DFT results

When Hf2NbTiO8 [P-4m2, #115] is calculated with MACE-MPA-0 (machine-learned potential), the volume is 10.9 Å³/atom.
We ran PBEsol on EuCo2P2 [I4/mmm, #139] and found that its volume is 14.0 Å³/atom.
In the lab, Mo5B2Si (I4/mcm) shows a volume of 12.47 Å³/atom (diffraction). When Mo5B2Si [I4/mcm, #140] is calculated with PET-OMat-S (machine-learned potential), the volume is 12.7 Å³/atom.
We ran PBEsol on ordered Zr0.5Ti0.5Ge [Pmma, #51] and found that its volume is 17.1 Å³/atom.